First-principles data

When manganese at the cobalt position (MnCo) in fluorite-type CoSi₂ in No. 225 (sublattice concentration 1/8) is calculated with DFT (LDA), the near-Fermi-level density of states (DOS, window half-width ≈ 0.4 eV) is 0.439 states/eV per atom, the spin polarisation in the vicinity of the Fermi level is -2.69 %, the M_tot per cell is 0.805 Bohr magnetons and the largest on-site spin moment is 0.549 Bohr magnetons.
When a sheet of Si5GeAs3P3 is calculated with PBE0@PBE, the EA is 3.25 eV.
When CoNiTi₂O₆ (cobalt nickel titanium oxide) in No. 146 is calculated with DFT-PBE, the largest on-site spin moment is 2.420 Bohr magnetons.
We ran DFT-HSE06 on a neutral O vacancy in Ba2PbTiO6 in Fm-3m (30-atom cell) and found that its calculated largest spacing between adjacent energy levels near the Fermi level is 1.726 eV and its calculated energy separation between the highest filled and lowest empty states is 1.726 eV.
We ran DFT (LDA) on a neutral vacancy on the silicon sublattice (VSi) (site 4 of 10) in Ge₂Si₅ in No. 1 (supercell of 28 atoms, under silicon-rich conditions) (remark: doubtful: it includes the strain energy of another functional's geometry) and found that its defect formation enthalpy ΔHf is 2.91 eV.
When the (100) surface of WMoNi4 in C2/m (7.6 Å film) is calculated with DFT-PBEsol, the work function φ is 5.26 eV.
When PbCdSSe in R3m is calculated with DFT-PBEsol, the conduction-band effective mass is 0.27 m₀.
We ran DFT-PBEsol on a 2D sheet of HfPtS₄ (hafnium platinum sulfide) and found that its formation energy is -0.98 eV per atom.
When the (11-20) surface of Pb4CdSTe4 in R3m (4.4 Å film) is calculated with DFT (LDA), the EA is 4.02 eV.
When a (100)-oriented surface of LaIrSi₃ (lanthanum iridium silicide) in No. 107 (film thickness 8.6 Å) is calculated with vdW-DF2, the near-Fermi-level density of states (DOS, window half-width ≈ 0.2 eV) is 0.459 states/eV per atom.
We ran rev-vdW-DF2 on a neutral vacancy on the molybdenum sublattice (VMo) in 2H-MoS₂ in No. 194 (calculated in a cell of 24 atoms) (remark: doubtful: the moment doesn't fit the electron count, so bands are partly filled on this k-mesh) and found that its M_tot per cell is 1.872 Bohr magnetons and its largest on-site spin moment is 0.237 Bohr magnetons.
We ran PBE+D3(BJ) on antimony at the niobium position (SbNb) in WNbO₄ (tungsten niobium oxide) in No. 187 (sublattice concentration 1/4) and found that its near-Fermi-level density of states (DOS, window half-width ≈ 0.4 eV) is 0.266 states/eV per atom.
We ran DFT-PBEsol on a (010)-oriented surface of In₄AlGaAs₆ (indium aluminum gallium arsenide) in No. 8 (film thickness 12.6 Å) and found that its EA is 4.16 eV.
When a sheet of Mo2SeS3 in Cm (2 layers) is calculated with DFT (LDA) (remark: doubtful), the EA is 4.26 eV.
When a thin (10-10)-oriented layer of ZrN (zirconium nitride) (approx. thickness 8 Å, W instead of the outermost Zr) is calculated with DFT-PBEsol, the work function φ is 4.15 eV.
We ran DFT-PBE on a 2D sheet of W₂MoS₆ (tungsten molybdenum sulfide) in No. 8 (layer count 1) and found that its E_vac − E_VBM is 5.78 eV.
Measurements on undoped Si3N4 (P31c) find an optical gap of 5.6 eV (powder, diffuse reflectance edge). We ran DFT-PBEsol on Bi substituting for Si (site 1 of 2) in α-Si3N4 in P31c (1 in 12) and found that its calculated largest spacing between adjacent energy levels near the Fermi level is 1.922 eV and its calculated energy separation between the highest filled and lowest empty states is 0.241 eV.
We ran DFT-PBE on GaAlAsP in No. 24 and found that its density ρ is 3.792 g cm⁻³, its mean nearest-neighbour (NN) spacing is 2.411 angstrom, its lattice parameter a is 5.623 angstrom, its b lattice parameter is 5.624 angstrom, its lattice constant c is 11.22 angstrom and its average distance from P to its 4 nearest neighbors is 2.393 angstrom.
We ran revPBE on the (100) surface of B3As2Sb in Imm2 (3.5 Å film) and found that its EA is 4.06 eV.
When a neutral vacancy on the manganese sublattice (VMn) in LaMnSi (lanthanum manganese silicide) in No. 129 (24-atom simulation cell, with respect to the elemental phases) is calculated with MACE-MPA-0 (machine-learned potential), the defect formation enthalpy ΔHf is 1.18 eV.
When a neutral P interstitial in P in Cmce (48-atom cell) is calculated with DFT-r2SCAN, the near-Fermi-level density of states (DOS, window half-width ≈ 0.4 eV) is 0.110 states/eV per atom.
We ran DFT (LDA) on SnGeO₄ in No. 65 and found that its G_VRH is 114.0 GPa and its isotropic Young's modulus in the Voigt–Reuss–Hill (VRH) scheme is 291.1 GPa.
When a (110)-oriented surface of cubic K₃Sb (film thickness 8.7 Å) is calculated with MACE-MPA-0 (machine-learned potential), the specific surface energy is 0.24 J m-2.
When a (110)-oriented surface of intermetallic Ti₂AuCu in No. 99 (film thickness 4.5 Å) is calculated with DFT-r2SCAN, the near-Fermi-level density of states (DOS, window half-width ≈ 0.2 eV) is 1.022 states/eV per atom.
We ran PET-OMat-S (machine-learned potential) on Ru2Sb2TeS in P21 and found that its average volume per atom is 20.7 Å³/atom.
We ran DFT (LDA) on a 2D sheet of β-ZrNCl (layer count 1) and found that its EA is 5.04 eV.
When a (10-10)-oriented surface of Ti₂HfCN₂ in No. 164 (film thickness 10.7 Å) is calculated with optB88-vdW, the work function φ is 3.79 eV.
When a neutral vacancy on the scandium sublattice (VSc) (site 1 of 2) in YSc₂InN₄ (yttrium scandium indium nitride) in No. 119 (calculated in a cell of 32 atoms) is calculated with DFT-PBEsol, the average outward displacement of the defect's nearest neighbors is 0.182 angstrom and the displacement d_max of the most displaced host atom is 0.223 angstrom.
When Li2TaNbO6 in R-3 is calculated with MACE-MPA-0+D3(BJ) (machine-learned potential), the average volume per atom is 10.8 Å³/atom.
When In₃GaSeS₃ in No. 6 is calculated with PBE+D3(BJ) (remark: doubtful), the average electronic part of the relative permittivity is 7.439.
Experiment gives Lu2O3 (cubic, Ia-3) a formation enthalpy of -3.8932 eV/atom (298 K). We ran MACE-MPA-0 (machine-learned potential) on A-type Lu₂O₃ and found that its formation energy is -3.77 eV per atom.
Experimentally, TiO2 (phase not stated) has a formation enthalpy of -939.7 kJ/mol (298.15 K). We ran r2SCAN+rVV10 on TiO₂ (titanium oxide) in No. 152 and found that its formation energy is -3.20 eV per atom.